Simulation summary

Task: estimate the rSCAN result for NbRu2Ni [P4/mmm].
Answer: density of states N(E) averaged over approximately EF ± 0.2 eV 0.792 states/eV per atom and Fermi velocity averaged over the Fermi surface 4.472 10⁵ m/s

Task: estimate the DFT-r2SCAN result for LuCu6N8 [Fm-3m].
Answer: magnetization M 0.20 μB per atom

Task: estimate the DFT-r2SCAN result for Ir4Zn3Si [I4/mmm, #139].
Answer: volume per atom 13.3 Å3/atom

Task: estimate the HSE06+D3(BJ) result for TaPtSe4 [P2/m, #10] (remark: doubtful: the cell's symmetry or starting geometry may have kept it from a lower structure).
Answer: density of states N(E) averaged over approximately EF ± 0.4 eV 0.339 states/eV per atom

Task: estimate the DFT (LDA) result for In3GaPAs3 [P3m1, #156].
Answer: volume per atom 25.3 Å3/atom

Q: What does SG4 give for Nb12As3P [Fm-3, #202]?
A: The theoretical VBM–CBM gap is 0.00 eV.

Q: What does DFT-PBEsol give for SmRuGe [P4/nmm]?
A: The density of states N(E) averaged over approximately EF ± 0.2 eV is 3.756 states/eV per atom, the spin polarization P close to the Fermi level is 91.90 % and the largest atomic spin magnetic moment is 5.629 μ_B.

Q: What does DFT-PBEsol give for rock salt nickelous oxide (spin-unpolarized)?
A: The unit-cell edge length a is 4.093 Å, the D_calc is 7.235 g/cm³ and the mean nearest-neighbour distance is 2.047 Å.
Experimentally, NiO (NaCl type, Fm-3m) has a = 4.18 Å (phase in directionally solidified NiO-Gd2O3 eutectic, X-ray diffraction). Experimentally, NiO (bunsenite, Fm-3m) has a density of 6.67 g/cm³.

Task: estimate the DFT-r2SCAN result for ScPt2Ga7 [I4/mmm, #139] (+1.2% (110) biaxial strain).
Answer: out-of-plane strain normal to (110) -1.332 %

Task: estimate the DFT-PBEsol result for Li3AgI4 [Amm2, #38].
Answer: bulk modulus K 19 GPa

Q: What does DFT-PBEsol give for LaGa2 [P6/mmm, #191] (-2.4% (11-20) biaxial strain)?
A: The unit-cell edge length a is 4.232 Å, the lattice parameter c is 4.263 Å, the D_calc is 6.867 g/cm³, the mean nearest-neighbour distance is 2.699 Å, the d_min(Ga–first shell) is 2.440 Å and the maximum first-shell bond length around gallium is 2.479 Å.
Experimentally, unstrained LaGa2 (C32, P6/mmm) has a = 4.32, c = 4.427 Å.

Q: What does DFT-r2SCAN give for CuHg2InS4 [Pmn21, #31]?
A: The unit-cell edge length a is 8.024 Å, the cell parameter along the b axis is 7.057 Å, the lattice parameter c is 6.650 Å, the D_calc is 6.243 g/cm³ and the mean nearest-neighbour distance is 2.390 Å.

Task: estimate the PBEsol+DMFT result for MnCo2Sn [Fm-3m].
Answer: largest screened d-shell local moment in the paramagnetic phase 3.569 μ_B and largest instantaneous d-shell magnetic moment 3.716 μ_B

Q: What does HSE06+D3 give for C8H16N2O8S2 [P-1]?
A: The volume per atom is 9.1 Å3/atom.
As measured, it has a volume of 9.32 Å³/atom (295 K, diffraction).

Task: estimate the DFT-PBEsol result for ScInSe2O8 [P-3m1, #164].
Answer: lowest zone-center optical phonon frequency (negative if imaginary) -90.23 cm⁻¹, energy at which optical absorption first reaches 10 per micrometre 4.182 eV, reflectance (589 nm) 11.94 %, refractive index at 589 nm 2.056, extinction coefficient at 589 nm 0.000 and refractive index at 193 nm 1.691

Task: estimate the SOGGA result for TaNbMo2 [Pmmm, #47].
Answer: formation energy per atom -0.09 eV/atom